| crystal | space group | system | functional | remark | result | observed |
|---|---|---|---|---|---|---|
| SnSi2Ge | P3m1 | - | PET-OMat-S (machine-learned potential) | - | ΔH_mix relative to SnGe3 (P3m1) and SnSi3 (P3m1) 16.66 meV per atom | - |
| CdZnTe2 | P3m1 | - | HSE06@PBE | - | theoretical bandgap energy 1.34 eV | - |
| stannite Cu2ZnGeSe4 | I-42m | Mn substituting for Cu, 1 in 8 | PET-OMat-S (machine-learned potential) | - | ΔE_sub 0.06 eV | - |
| TiTaGe2Si2(110) surface | F222 | 4.2 Å thick | r²SCAN | - | avg. NN distance r_NN 2.561 Å; film thickness t from the outermost nuclear positions 3.079 Å; minimum interatomic distance 2.521 Å | - |
| MgVAs2 | P6_3/mmc | Ga_Mg defect, substitution level 1/8 | GGA-PBE | - | unit cell dimension a 3.523 Å; lattice constant c 13.55 Å; mean dopant–neighbour distance over the 6 closest atoms 2.743 Å; atomic volume change ΔΩ/Ω_0 -0.179 % | - |
| WMo | Imma | (001) surface, 4.4 Å film | LDA | - | theoretical bandgap energy 0.00 eV | - |
| SnSi2Ge3 | Imm2 | - | PET-OMAD-S (machine-learned potential) | without LO-TO splitting | highest-frequency Γ mode without LO–TO splitting 387 cm-1 | - |
| W3Al2MoN6 | Cm | - | GGA-PBE | - | ρ 11.02 g/cm³; avg. NN distance r_NN 2.075 Å; unit cell dimension a 11.88 Å; lattice constant b 2.864 Å; lattice constant c 7.509 Å; β angle of the conventional unit cell 112.1 ° | - |
| Ga2AlSb3(100) surface | Imm2 | 8.7 Å thick | PBEsol+D3(BJ) | doubtful: it includes the strain energy of another functional's geometry | γ_surf 0.85 J/m^2 | - |
| SrCuO2(001) surface | Cmcm | 6.0 Å thick | GGA-PBE | - | γ_surf 0.89 J/m^2 | - |
| NaLuS2 | R-3m | - | GGA-PBEsol | - | V/N 21.2 Å^3/atom | volume 21.49 Å³/atom (293 K, diffraction) |
| AlSb | F-43m | (110) surface, 6.6 Å film | GGA-PBE | - | IP 4.89 eV | ionisation energy 5.22 eV (single crystal, (110) face, 2e+17 carriers per cm³, 300 K, p-type, photoemission threshold) |
| MoSeTe | Cm | 2D form, 1L | PET-OMat-S+D3(BJ) (machine-learned potential) | - | ΔE_f -0.34 eV atom⁻¹ | - |
| CdZnSe2 | R3m | (11-20) surface, 10.3 Å film | PBE+D3(BJ) | - | IP 5.63 eV | - |
| Ti2NBr | P-6m2 | - | GGA-PBE | - | K_0 126 GPa | - |
| Ca4Se3SO12 | Pm | - | r²SCAN | doubtful: it includes the strain energy of another functional's geometry | ΔE_f -2.11 eV atom⁻¹ | - |
| Heusler NbRu2Al(110) surface | - | 6.4 Å thick | r²SCAN | - | vacuum work function 4.55 eV | - |
| Ga4AlAs5 | Cm | - | PBE0@PBE | - | theoretical direct gap E_g,dir 1.675 eV | Al0.2Ga0.8As (alloy, F-43m): band gap 1.76 eV (film, low temperature, -400 mV bias, photocurrent onset) |
| LaGe2TaO8 | I-4m2 | - | SevenNet-l3i5 (machine-learned potential) | - | K_0 162 GPa | - |
| ScAlGa6O12 | P1 | - | GGA-PBE | - | V/N 11.1 Å^3/atom | - |
| zinc-blende GaP | F-43m | (110) surface, 7.7 Å film | PBE+D4 | - | IP 5.36 eV | ionisation energy 6.01 eV ((110) face) |
| Si6CGe5 | Pmm2 | In_Si defect (site 2 of 4), substitution level 1/12 | HSEsol | - | theoretical max. energy gap near E_F 0.647 eV; theoretical HOMO-LUMO gap 0.000 eV | - |
| ScAlN2 | - | (11-20)-oriented film, ≈9-Å-thick layer, film plane {110} in the underlying cubic frame, outermost Al exchanged for B | GGA-PBEsol | - | theoretical bandgap energy 0.78 eV | - |
| OsSnS(100) surface | Pmn2_1 | 7.6 Å thick | GGA-PBE | doubtful: it includes the strain energy of another functional's geometry | γ_surf 1.28 J/m^2 | - |
| YTiSi(100) surface | P4/nmm | 10.1 Å thick | PET-OMat-S (machine-learned potential) | - | γ_surf 1.51 J/m^2 | - |
| Cu3Au-type Ag3Au | - | - | GGA-PBE | - | V/N 17.8 Å^3/atom | - |
| zinc-blende mercuric telluride(110) surface | - | 7.1 Å thick | LDA | - | IP 4.97 eV | HgTe (F-43m): ionisation energy 5.5 eV (photoelectric threshold) |
| TiSb2 (titanium diantimonide) | I4/mcm | Mg_Ti defect, substitution level 1/8 | r²SCAN | - | ΔE_sub 1.40 eV | - |
| Hf2NbN3(001) surface | Immm | 4.7 Å thick | GGA-PBEsol | - | γ_surf 3.02 J/m^2 | - |
| α-PbO2-type titania(100) surface | - | 6.9 Å thick | GGA-PBE | - | EA 5.30 eV | TiO2 (rutile, P42/mnm): electron affinity 3.9 eV (approximate) |
| Y2TaNbO8 | C2 | La_Y defect (site 2 of 2), substitution level 1/4 | GGA-PBE | - | ΔE_sub 0.35 eV | - |
| P (elemental phosphorus) | - | Sb_P defect in a sheet, +0.8% in-plane biaxial strain, 3.12% Sb doping | GGA-PBE | doubtful | EA 4.05 eV | - |